Computed values

| crystal | symmetry | case | functional | remark | result | experimental value |
|---|---|---|---|---|---|---|
| Ga5P2AsBi2 | C2 | - | GGA-PBEsol | without LO-TO splitting | highest optical phonon frequency at Γ 344 cm⁻¹ | - |
| B1 aluminum nitride | - | at a pressure of 10 GPa | PBEsol on HSE06 bands+SOC | - | directionally averaged electron mobility at 300 K 767.5 cm²/Vs; hole mobility at 300 K averaged over x, y and z 83.73 cm²/Vs | AlN (P63mc) at ambient pressure: electron mobility = 425 cm²/(V s); AlN (wurtzite, P63mc) at ambient pressure: hole mobility = 14 cm²/(V s) (highest value) |
| Ir3WO8 | Immm | - | TPSS | - | electronic DOS in a window of about ±0.4 eV centered on the Fermi energy 0.434 states/eV per atom; degree of spin polarisation around E_F -0.11 %; highest spin moment of any atom 0.087 μB | - |
| Li3Rh6Si2Ge | Immm | - | PET-MAD-S 1.6 (machine-learned potential) | - | shear sound speed (polycrystalline) 3.503 km s⁻¹; Debye temperature derived from elastic moduli 504.7 K | - |
| In2Al3P4As | R3m | - | PBE0 | - | calculated lowest direct bandgap 2.484 eV | - |
| YNi | Pm-3m | - | r²SCAN | - | electronic DOS in a window of about ±0.2 eV centered on the Fermi energy 0.646 states/eV per atom; ⟨v_F⟩ 6.425 10⁵ m/s; direction-averaged Drude plasma frequency 6.149 eV; product of resistivity and electron mean free path, averaged over directions 8.485 10⁻¹⁶ Ω m² | - |
| TaGe2 | P6222 | at 5 GPa | GGA-PBEsol | - | calculated band gap 0.00 eV | TaGe2 (C40, P6222) at ambient pressure: band gap = 0 eV (a metal, no gap) |
| Mg2CoZn2Cu | C2/m | - | HSE | - | calculated band gap 0.00 eV | - |
| CrGa2O4 | P-3m1 | - | r²SCAN | - | magnetization M 0.50 μB/atom | - |
| Fr2K3I2Br3 | C2/m | - | GGA-PBEsol | - | direction-averaged hole mass m_h (harmonic mean) 1.400 m_0; Hill shear modulus 5.34 GPa; Young's modulus E in the Hill approximation 13.83 GPa; Hill-averaged Poisson ratio 0.295; v_L (polycrystal) 2.158 km s⁻¹ | - |
| BeAg2SiTe4 | I-4 | - | r²SCAN | - | heat of formation -0.20 eV/atom | - |
| Mo3Pt | Pm-3n | constrained to the Nb3Pt lattice | WC | doubtful: the average over energy may be far from the value at the Fermi level itself, and can even change the other way | electronic DOS in a window of about ±0.2 eV centered on the Fermi energy 1.251 states/eV per atom | - |
| ilmenite-type ZnGeO3 | R-3 | +2.4% biaxial strain in the (0001) plane | GGA-PBEsol | - | calculated band gap 1.97 eV | - |
| GaScSeTe2 | R-3m | - | DFT-LDA | doubtful: it includes the strain energy of another functional's geometry | heat of formation -0.74 eV/atom | - |
| zinc-blende CdSe | F-43m | -1% biaxial strain in the (110) plane | r²SCAN | - | energy difference ΔE with respect to the unstrained lattice 1.370 meV per atom; average in-plane normal stress (+ tensile, − compressive) -0.757 GPa | - |
| Mg6RhIn2 | P-62m | - | GGA-PBEsol | - | bulk modulus K 52 GPa | - |
| HfTiRuN3 | I4mm | - | r²SCAN | - | calculated band gap 0.00 eV | - |
| gallium tantalate | Cmmm | uniaxially strained by +2% along [010] | HSE | - | lattice parameter along the a axis 6.471 Å; lattice constant b 6.828 Å; c lattice constant 3.007 Å; mass density 7.866 g/cm^3; average distance from each atom to its closest neighbor 1.972 Å; smallest first-neighbour distance of oxygen 1.962 Å | - |
| tantalum pentoxide | Cmmm | +2% (001) biaxial strain, out-of-plane dimension fixed | GGA-PBEsol | - | energy difference ΔE with respect to the unstrained lattice 18.68 meV per atom; average in-plane normal stress (+ tensile, − compressive) 10.66 GPa | - |
| K3Sc3TeSe5 | Cm | - | HSE | - | heat of formation -1.76 eV/atom | - |
| ordered Mg0.75Hg0.25S | P-43m | (110) plane strained biaxially by +1% | PBEsol+D4 | - | volume per atom 23.0 Å3/atom | - |
| InGa2BP4 | R3m | - | HSE | - | volume per atom 19.4 Å3/atom | - |
| powellite (calcium molybdate) | - | uniaxially strained by +1% along [001] | r²SCAN | without LO-TO splitting | highest optical phonon frequency at Γ 894 cm⁻¹ | unstrained CaMoO4 (I41/a): highest zone-centre phonon = 877 cm⁻¹ (Raman spectroscopy) |
| ScGa4AlSb6 | P3m1 | - | r²SCAN | - | direction-averaged hole mass m_h (harmonic mean) 0.171 m_0 | - |